| crystal | symmetry | case | functional | result | experiment |
|---|---|---|---|---|---|
| Hf₂CS MAX phase | - | -3% biaxial strain parallel to (0001) | PET-OMAD-S (machine-learned potential) | E(ε) − E(0) 28.40 meV per atom; avg. in-plane stress (+ = tension) -10.78 GPa | - |
| K2NbVS4 | P-6m2 | - | PBEsol+DMFT | maximum dynamically screened moment of a d shell in the paramagnetic state 0.220 μ_B; maximum short-time (τ = 0) d-shell moment 1.883 μ_B | - |
| Pb3HgTe4 | P-43m | - | MVS | orientationally averaged effective hole mass (harmonic average) 0.549 m_e | - |
| ruthenium silicide (RuSi) | Pmmn | - | HSE06 | theoretical bandgap 0.00 eV | RuSi (P213): band gap = 0.31 eV (activated resistivity) |
| intermetallic MnAu₉Co₂ | P4/mmm | - | r2SCAN | D(E) averaged from about 0.4 eV below to about 0.4 eV above E_F 0.618 states/eV per atom; spin polarization near the Fermi level -61.42 %; maximum spin magnetic moment on a single atom 4.288 μ_B | - |
| hafnium tantalum tungsten carbide (HfTa₂WC₃) | R3m | - | PBEsol | cell volume per atom 12.2 Å³/atom | - |
| barium chromium oxide (BaCrO₄) | I4₁/a | [100] axis strained by -1.5%, remaining dimensions unchanged | HSE06 | theoretical minimum direct band gap 3.959 eV | unstrained BaCrO4 (Pnma): band gap = 2.63 eV |
| barium uranium copper oxide (Ba₂UCuO₆) | Fm-3m | - | PBEsol | D(E) averaged from about 0.2 eV below to about 0.2 eV above E_F 0.758 states/eV per atom | - |